Task: estimate the MS-B86bl result for NaSr$_2$AcTe$_4$ (P2/m, #10).
Answer: mean atomic volume 38.2 Å³ per atom

Task: estimate the DFT (PBEsol) result for AgPdSn$_2$ (P4/mmm, #123).
Answer: mean atomic volume 19.8 Å³ per atom

Q: What does MACE-MPA-0 (machine-learned potential) give for Ni$_2$Cu$_3$ (P$\bar{3}$m1, #164)?
A: The mean atomic volume is 13.1 Å³ per atom.

Task: estimate the rVV10 result for NiC$_2$N$_2$SeS (Cm, #8).
Answer: mean atomic volume 16.8 Å³ per atom

Q: What does MS1 give for zinc silicon nitride (R3m, #160)?
A: The mean atomic volume is 10.5 Å³ per atom.

Q: What does DFT (PBEsol) give for CuAgZnSiSe4 (I-4)?
A: The mean atomic volume is 22.1 Å³ per atom.

Task: estimate the AM05 result for BaAs2 (C2/c).
Answer: mean atomic volume 27.7 Å³ per atom
When BaAs2 (Pc) is measured, the volume is 28.99 Å³/atom (diffraction).

Q: What does r2SCAN-L give for Sc$_3$Zr (P$\bar{6}$m2, #187)?
A: The mean atomic volume is 24.2 Å³ per atom.

Task: estimate the DFT-LDA result for MgAgAs-type ScAuSn.
Answer: mean atomic volume 21.5 Å³ per atom
Experimentally, it has a volume of 22.04 Å³/atom (diffraction).

Q: What does PET-OMAD-S (machine-learned potential) give for CaCd$_3$Ru$_2$Zn$_6$ (R3m, #160)?
A: The mean atomic volume is 16.2 Å³ per atom.

Task: estimate the DFT-LDA result for tellurium disulfide (R$\bar{3}$m, #166) (-3% biaxial strain in the (0001) plane).
Answer: mean atomic volume 22.7 Å³ per atom

Task: estimate the HSE06 hybrid DFT result for LaAg3Al2 (Cmmm).
Answer: mean atomic volume 20.4 Å³ per atom
As measured, LaAg3Al2 (P6/mmm) has a volume of 20.21 Å³/atom (diffraction).